Q: What does PET-OMAD-S (machine-learned potential) give for BiTe in P6_3/mmc?
A: The E_f is -0.05 eV/atom.
Measurements on BiTe (P-3m1) find a formation enthalpy of -34 kJ/mol (298 K, EMF of concentration cells).

Task: estimate the MACE-MPA-0 (machine-learned potential) result for NbBa3O5 in Immm.
Answer: E_f -2.74 eV/atom

Task: estimate the LDA result for SnSr4BaS6 in C2/m.
Answer: E_f -1.98 eV/atom

Q: What does PET-OMat-S (machine-learned potential) give for ZnPd2Ag in Fm-3m?
A: The E_f is -0.32 eV/atom.

Q: What does rev-vdW-DF2 give for Cl3F in Cmc2_1?
A: The E_f is -0.36 eV/atom.

Task: estimate the optPBE-vdW result for SnCdPb2Se4 in P3m1 (remark: doubtful: it includes the strain energy of another functional's geometry).
Answer: E_f -0.40 eV/atom

Q: What does r2SCAN give for Ga3Au5 in P4/mmm?
A: The E_f is -0.08 eV/atom.

Q: What does HSE06 give for Rb2VBr2I4 in I4/mmm (remark: doubtful: it includes the strain energy of another functional's geometry)?
A: The E_f is -1.26 eV/atom.